Calculated properties

Calculations on Ra3Mo2O5N2 [I4/mmm] with DFT (r2SCAN) yield a volume of 16.1 A^3/atom.
Calculations on As₂O₆Tl [P-31m] with r2SCAN+rVV10 yield a calculated VBM–CBM gap of 1.41 eV.
Measurements on Ag3SbS3 (R3c) find a band gap of 1.84 eV (pyrargyrite, powder, diffuse reflectance spectroscopy). With DD-r2SCANH with spin-orbit coupling, we obtain for pyrargyrite silver orthothioantimonite a calculated VBM–CBM gap of 1.57 eV.
Calculations on LaTi2PtAl5 [I4mm] with DFT (r2SCAN) yield a ΔHf of -0.67 eV atom⁻¹.
With DFT (PBE), we obtain for CsCuS (cesium copper sulfide) [Cmcm] a calculated VBM–CBM gap of 1.63 eV.
Calculations on LuAcO₃ (lutetium actinium oxide) [I4/mcm] with DFT (PBEsol) yield a volume of 14.9 A^3/atom.
Experimentally, ZnAl2Se4 (I-4) has a volume of 23.58 Å³/atom (diffraction). Calculations on ZnAl₂Se₄ (zinc aluminum selenide) [I-42m] with DFT (r2SCAN) yield a volume of 24.0 A^3/atom.
With DFT (r2SCAN), we obtain for CaEuAs (calcium europium arsenide) [I4/mmm] a max. atomic moment of 6.92 μ_B, a magnetisation μ0M of 0.00 T, an absolute DOS spin polarization at EF of 0.0 % and an energy of the lowest non-ferromagnetic order relative to the ferromagnetic state of -77 meV per magnetic atom.